First-principles data

Compound & Symmetry & System & measured & Method & Remark & Result \\
\hline
trilithium niobate & I4/mmm, no. 139 & - & - & vdW-DF2 & - & heat of formation -2.71 eV/atom \\
Hf3NbC2N2 & R3m, no. 160 & - & - & SCAN+rVV10 & - & calculated band gap 0.00 eV \\
HfMnRhCo intermetallic & F-43m, no. 216 & - & - & revTPSS & - & heat of formation -0.43 eV/atom \\
L12 TaCo3 & Pm-3m & -3% uniaxial strain along [111] & unstrained TaCo3 (Pm-3m): volume = 12.36 Å³/atom (diffraction) & PET-OMAD-S (machine-learned potential) & - & V/N 11.3 Å3/atom \\
ordered GaP0.25As0.25Sb0.5 & I-42m, no. 121 & - & - & PET-OMat-S (machine-learned potential) & - & elastic stiffness constant C44 43.12 GPa; VRH Poisson's ratio 0.240; estimated Vickers hardness (empirical correlation) 5.073 GPa; polycrystalline P-wave velocity 4.423 km s⁻¹; v_t (polycrystal) 2.587 km s⁻¹; elastic Debye temperature θ_D 288.4 K \\
PdAu2 intermetallic & Cmcm, no. 63 & - & - & MVS & - & N(E) within ~0.4 eV of E_F 0.291 states/eV per atom \\
CaAgTeF & P4/nmm, no. 129 & - & - & WC & doubtful: it includes the strain energy of another functional's geometry & heat of formation -1.93 eV/atom \\
LuGa3 intermetallic & I4/mmm, no. 139 & - & - & r2SCAN+SOC & - & N(E) within ~0.4 eV of E_F 0.436 states/eV per atom \\
CaBi3Fe3TiO12 & R3 & - & - & PBEsol & - & N(E) within ~0.4 eV of E_F 0.323 states/eV per atom; spin polarization near the Fermi level -92.61 %; largest atomic spin magnetic moment 3.631 μB \\
ordered Sn0.6Si0.4 & R3m, no. 160 & uniaxial strain ∥ [11-20]: +1.6% & - & PET-OMAD-S (machine-learned potential) & - & V/N 28.5 Å3/atom \\
gadolinium sesquioxide & P6_3/mmc, no. 194 & - & Gd2O3 (C2/m): Debye temperature = 362 K (polycrystal, from elastic constants, sonic resonance); Gd2O3 (cubic, Ia-3): Poisson's ratio = 0.276 (293 K) & HSE06 & - & elastic stiffness constant C44 59.56 GPa; largest atomic spin magnetic moment 6.952 μB; VRH Poisson's ratio 0.318; polycrystalline P-wave velocity 5.302 km s⁻¹; v_t (polycrystal) 2.741 km s⁻¹; elastic Debye temperature θ_D 362.3 K \\
magnesium zirconium selenide (MgZrSe2) & P6_3/mmc, no. 194 & - & - & MACE-MPA-0+D3(BJ) (machine-learned potential) & without LO-TO splitting & highest optical phonon frequency at Γ 245 cm^-1 \\